First-principles data

GW (G0W0@PBE) run on beta-MgCl2 (P-3m1) finished: calculated smallest direct gap = 8.130 eV [observed: MgCl2 (R-3m): band gap = 9.2 eV]
PBE+U run on ScInCrO5 (Cmc21, #36) finished: magnetic moment = 0.2 μB/atom
PBE run on Ta2RhCoAl4 (R-3m, #166), at p = 12 GPa finished: volume = 14 Å³/atom
rev-vdW-DF2 run on HfMoS3Te (P3m1, #156), (0001) biaxial strain, ε = +2% finished: calculated band gap = 0.0 eV
PBE run on ordered Zr0.5Ti0.5Se2 (P-4m2, #115) (remark: doubtful: the gap is so narrow that the bands may be crossed or inverted) finished: calculated smallest direct gap = 0.096 eV
PBE+D3(BJ) run on In2GaAl2N5 (R3m, #160), (0001) biaxial strain, ε = +2.4% finished: calculated band gap = 0.9 eV
PBEsol run on MgZn4O5 (R3m) finished: calculated smallest direct gap = 0.894 eV [observed: Zn0.8Mg0.2O (alloy, Fm-3m): smallest direct gap = 4.73 eV (film, abstract says band gap)]
HSE06@PBE run on Cs2AuInCl6 (Pmn21, #31), at p = 2 GPa finished: calculated band gap = 2.1 eV
PET-MAD-S 1.6+D3(BJ) (machine-learned potential) run on ordered HgS0.5Se0.5 (P-4m2, #115) (remark: without LO-TO splitting) finished: highest zone-center phonon = 224 cm-1
PBEsol run on RbZn4As3 (P4/mmm, #123), +0.8% uniaxial deformation along [110] finished: lattice constant a = 4.136 Å, lattice constant c = 10.20 Å, density = 5.441 g/cm³, mean distance to the nearest neighbour = 2.642 Å, shortest distance from Zn to its first shell of neighbours = 2.488 Å, longest distance from Zn to its first shell of neighbours = 3.221 Å [observed: unstrained RbZn4As3 (P4/mmm): a = 4.171, c = 10.355 Å (200 K, diffraction)]
GFN1-xTB (tight binding) run on ordered Ga0.75Al0.25N (P3m1, #156), ε_biax = +1% in the (0001) plane, all other strains zero finished: energy relative to the unstrained cell = 1.870 meV/atom, mean in-plane stress, positive in tension = 2.286 GPa
PW91 run on ordered Si0.5Ge0.5 (P63/mmc, #194) (remark: doubtful: it includes the strain energy of another functional's geometry) finished: energy relative to the Cm structure = 348.5 meV/atom